Calculated properties

## ordered InP0.75Sb0.25 (space group P-43m, No. 215)
LAK results
energy of formation: -0.38 eV/atom

## LaSi2TaO8 (space group I-4m2, No. 119)
GGA-PBE results
static permittivity: 16.9

## VMoS4 (space group P-6m2, No. 187), neutral S vacancy (next to 3 Mo), relative to the pure elements, supercell of 24 atoms
DFT-LDA results
remark: doubtful: it includes the strain energy of another functional's geometry
defect formation energy: 3.55 eV

## Y3Pd4 (space group R-3), neutral Y-on-Pd antisite (site 2 of 3), 28-atom cell, Pd-rich
GGA-PBEsol results
defect formation energy: 3.42 eV

## ordered In0.25Ga0.25Al0.5N (space group R3m, No. 160), Sn replacing In, 1 in every 4 substituted
GGA-PBE results
substitution energy: 0.74 eV

## ordered Sb2Se1.5S1.5 (space group Pmn2_1, No. 31)
PBE+D3 results
theoretical band gap: 0.90 eV
expt.: Sb2Se1.5S1.5 (alloy, Pnma): band gap 1.33 eV (nanostructure, optical absorption)

## NbZr2N3 (space group P-3m1, No. 164)
PET-OMat-S (machine-learned potential) results
volume: 11.7 Å³/atom

## TaMoSe4 (space group P-6m2), neutral Ta interstitial, 24-atom cell, from the pure elements
DFT-LDA results
remark: doubtful: it includes the strain energy of another functional's geometry
defect formation energy: 0.90 eV

## SiGe (space group Pmma)
DFT-LDA results
shear modulus (Hill average): 61.54 GPa
Young's modulus (Hill average): 148.8 GPa

## ordered W0.5Mo0.5Te2 (space group Cm, No. 8), two-dimensional structure, 1L nanosheet
r2SCAN+rVV10 results
electron affinity: 3.81 eV

## Zr2CSe (space group R-3m, No. 166), Pb replacing Zr, 1 in every 14 substituted
GGA-PBEsol results
substitution energy: 4.74 eV

## HfMnGe (space group P-62m), (10-10) surface, 17.0 Å film
SevenNet-0 (machine-learned potential) results
surface energy: 1.92 J/m2

## Ge2PBr (space group Pmn2_1, No. 31), two-dimensional structure, 2 ML
HSE06@PBE results
electron affinity: 4.10 eV

## BiSbSeTe2 (space group R3m, No. 160), two-dimensional structure, 1L nanosheet
optB88-vdW results
remark: doubtful: it includes the strain energy of another functional's geometry
energy of formation: -0.10 eV/atom

## gamma-GaSe, two-dimensional structure, 2 ML
r2SCAN+D4 results
electron affinity: 3.70 eV
expt.: GaSe (phase not stated): electron affinity 3.35 eV

## TaSi3C2Ge2 (space group Cm), Sb substituting for Si (site 1 of 3), 1 in 9
DFT-LDA results
density of states within about 0.4 eV of the Fermi level: 0.212 states/eV per atom

## Al5InSbAs4P (space group Cm)
GGA-PBEsol results
mean electron mass: 0.15 m_e

## ordered Mg0.5Zn0.25Cd0.25SnO3 (space group Pm, No. 6)
r²SCAN results
theoretical band gap: 1.93 eV

## ordered In0.5Ga0.5Se0.75Te0.25 (space group P3m1, No. 156), Cl replacing Se (site 2 of 3), 16.7% Cl-doped
r2SCAN+D3(BJ) results
lattice constant a: 3.939 Å
lattice constant c: 16.71 Å
mean distance from the doped site to its 3 nearest neighbours: 2.818 Å
change in volume per atom: -1.535 %

## SnPb4S5(11-20) (space group R-3m, No. 166), film thickness 8.4 Å
GGA-PBE results
surface energy: 0.21 J/m2

## GaIn2PAs2(100) (space group Imm2, No. 44), film thickness 4.2 Å
PW91 results
ionization energy: 5.28 eV

## β′-AgZn (space group Pm-3m, No. 221)
r²SCAN results
density of states within about 0.4 eV of the Fermi level: 0.242 states/eV per atom

## ordered W0.5Mo0.5GeSi(100) (space group C2/m, No. 12), film thickness 12.0 Å
GGA-PBEsol results
surface energy: 2.19 J/m2

## MoHfN2(11-20) (space group P-6m2, No. 187), film thickness 4.5 Å
GGA-PBEsol results
mean distance to the nearest neighbour: 2.035 Å
distance between the film's outermost nuclei: 2.998 Å
shortest distance between two atoms: 2.013 Å

## Sn3Cu2Au (space group C2/m, No. 12)
GGA-PBEsol results
lattice constant a: 21.76 Å
lattice constant b: 4.194 Å
lattice constant c: 5.177 Å
density: 9.563 g/cm³
mean distance to the nearest neighbour: 2.634 Å
β of the conventional cell: 90.16 °

## HfO2(100) (space group P4_2/nmc, No. 137), film thickness 8.9 Å
SevenNet-0 (machine-learned potential) results
surface energy: 1.36 J/m2

## MnRh, (110) film, about 8 Å thick, with Re for the outermost Mn
GGA-PBEsol results
mean distance to the nearest neighbour: 2.576 Å
height between the outermost atoms: 7.127 Å
distance from a replaced site to the nearest atom of the rest of the film: 2.575 Å

## AgNaH2O2 (space group C2, No. 5)
GGA-PBE results
volume: 11.6 Å³/atom

## BiSbSe2I2 (space group Pmc21)
DFT-LDA results
remark: doubtful
hole mass (harmonic mean over directions): 0.550 m_e

## rock-salt ZrN (space group Fm-3m, No. 225)
r²SCAN results
volume: 12.1 Å³/atom
expt.: volume 11.99 Å³/atom (diffraction)

## TiS2 (space group P-3m1, No. 164), two-dimensional structure, 2 ML
PBE+D3(BJ) results
mean distance to the nearest neighbour: 2.413 Å
height between the outermost atoms: 8.455 Å
mean spacing of the layers: 5.583 Å

## VTaP2 (space group Imm2, No. 44)
GGA-PBE results
lattice constant a: 3.236 Å
lattice constant b: 3.295 Å
lattice constant c: 11.06 Å
density: 8.278 g/cm³
mean distance to the nearest neighbour: 2.448 Å
shortest distance between two atoms: 2.409 Å